DFT results

| compound | symmetry | case | theory | remark | formation energy [eV/atom] | experimental value |
|---|---|---|---|---|---|---|
| 1T-Se2Ti | - | atomically thin sheet, 1L | PBE+D2 | - | -1.06 | - |
| ytterbium bismuth antimonide YbBiSb | Amm2 | - | DFT (r2SCAN) | doubtful: it includes the strain energy of another functional's geometry | -0.67 | - |
| BiGaInSb | R3m | - | optB88-vdW | doubtful: it includes the strain energy of another functional's geometry | 0.01 | - |
| Al4C | R-3m | - | DFT-PBE | - | 0.34 | - |
| tantalum vanadium phosphide TaV3P4 | Cm | - | DFT (LDA) | doubtful: it includes the strain energy of another functional's geometry | -0.95 | - |
| Ba2O12PbSrTi4 | Cm | - | DFT-PBE | - | -2.88 | - |
| monoclinic Li2O3Zr | - | - | DFT (r2SCAN) | doubtful: it includes the strain energy of another functional's geometry | -3.01 | formation enthalpy -1760.2 kJ/mol (298.15 K) |
| B2 FeRh | - | - | SevenNet-0 (machine-learned potential) | - | -0.11 | - |
| nitratine (NNaO3) | - | - | DFT-PBEsol | - | -1.06 | formation enthalpy -467.9 kJ/mol (298 K) |
| HfS2Se2Sn | Pm | - | PBE+D3(BJ) | - | -0.92 | - |
| Bi4Sb2Te4S5 | - | sheet | rev-vdW-DF2 | doubtful: it includes the strain energy of another functional's geometry | -0.22 | - |
| InSbSe3 | R3m | atomically thin sheet, 1L | MS2 | doubtful: it includes the strain energy of another functional's geometry | -0.38 | - |
| indium niobium oxide InNbO4 | P2/c | - | MACE-MPA-0 (machine-learned potential) | - | -2.35 | - |
| C8Si7Sn | Cm | - | PET-OMat-S (machine-learned potential) | - | -0.07 | - |
| Ba2GeSe2Te2 | P21/m | - | DFT-PBEsol | - | -1.23 | - |
| Na3LiCu4O4 | Imm2 | - | DFT (r2SCAN) | - | -1.12 | - |
| PtPdGeSi | P21/m | - | DFT (LDA) | doubtful: it includes the strain energy of another functional's geometry | -0.58 | - |
| wurtzite SeZn | - | - | DFT-PBEsol | - | -0.66 | SeZn (F-43m): formation enthalpy -170 kJ/mol, or -0.881 eV per atom (give or take 0.022, at room temperature, by oxide-melt solution calorimetry) |
| gallium aluminum arsenide Ga2AlAs3 | Cm | - | PET-OMAD-S (machine-learned potential) | - | -0.35 | - |
| orthorhombic tridymite (O2Si) | C2221 | - | DFT-PBE | - | -2.78 | O2Si (α): formation enthalpy -910.7 kJ/mol, or -3.146 eV/atom (single crystal, 298.15 K, calorimetry) |
| GeHfO8Sn2 | P-1 | - | SCAN | doubtful: it includes the strain energy of another functional's geometry | -2.36 | - |
| CdF6H2Mg3 | C2/m | - | SevenNet-0 (machine-learned potential) | - | -2.34 | - |
| indium gallium phosphide In3GaP4 | P-43m | - | PET-MAD-S 1.6+D3(BJ) (machine-learned potential) | - | -0.38 | - |
| AlH3 | Pnnm | - | revPBE+D3(BJ) | - | 0.03 | formation enthalpy -7.1 kJ/mol (powder, DSC) |